* Na2HgI4 [#82], biaxial ε∥ = +2%, (001) plane: PET-OMat-S (machine-learned potential) atomic volume 47.2 A^3/atom
* Au [Fm-3m]: LDA atomic volume 16.5 A^3/atom; vs measured: volume 16.88 Å³/atom (293 K, diffraction)
* gamma TiAl: WC atomic volume 15.9 A^3/atom
* ordered GeS0.5Se0.25Te0.25 [#6], biaxial ε∥ = -2%, (001) plane: rev-vdW-DF2 atomic volume 22.8 A^3/atom
* Fe5Co2Pd2Ni [#38], -2% axial strain in the [100] direction: GGA-PBEsol atomic volume 11.8 A^3/atom
* CoNiSi4 [#123], biaxial ε∥ = +3%, (001) plane: CHGNet 0.3.0 (machine-learned potential) atomic volume 13.2 A^3/atom
* Ga3NPAs [#44]: r²SCAN atomic volume 17.7 A^3/atom
* TiNbO4 [Cmmm]: GGA-PBE atomic volume 11.3 A^3/atom
* InGa2N3 [#156], biaxial ε∥ = +2%, (0001) plane: GGA-PBEsol atomic volume 13.0 A^3/atom
* Pt [Fm-3m], at 4 GPa: MEAM (force field) atomic volume 14.8 A^3/atom; vs measured: Pt (Fm-3m) at ambient pressure: volume 15.08 Å³/atom (diffraction)
* IrAgCuAl9 [#99], biaxial ε∥ = +2.25%, (001) plane: GGA-PBEsol atomic volume 15.5 A^3/atom
* AgAu2Sn [#216]: GGA-PBE atomic volume 19.8 A^3/atom
* NaSnP [#186]: GGA-PBEsol atomic volume 25.1 A^3/atom
* TaWCo3Cu [#160], biaxial ε∥ = +1%, (0001) plane: LDA atomic volume 12.0 A^3/atom
* SnMoO5 [#38], at 5 GPa: MACE-MPA-0 (machine-learned potential) atomic volume 14.0 A^3/atom
* AlB4N4P [#8], at 5 GPa: GFN1-xTB (tight binding) atomic volume 9.8 A^3/atom
* NbW2MoS8 [#156], biaxial ε∥ = -1.5%, (0001) plane: r²SCAN+D3(BJ) atomic volume 17.8 A^3/atom
* CaMnO2 [#141]: LDA atomic volume 11.5 A^3/atom
* GaAlBAs3 [#20]: MACE-MPA-0 (machine-learned potential) atomic volume 20.1 A^3/atom
* NiCo2Si6 [#164]: MACE-MPA-0 (machine-learned potential) atomic volume 13.1 A^3/atom
* rutile GeO2, starting from the rutile prototype: SCAN atomic volume 9.3 A^3/atom; vs measured: volume 9.21 Å³/atom (diffraction)
* CsBi [#14]: GGA-PBE atomic volume 52.9 A^3/atom
* NiCdO4 [#74], at 9 GPa: GGA-PBEsol atomic volume 12.0 A^3/atom
* TiMoAl6 [#123]: GGA-PBE atomic volume 15.4 A^3/atom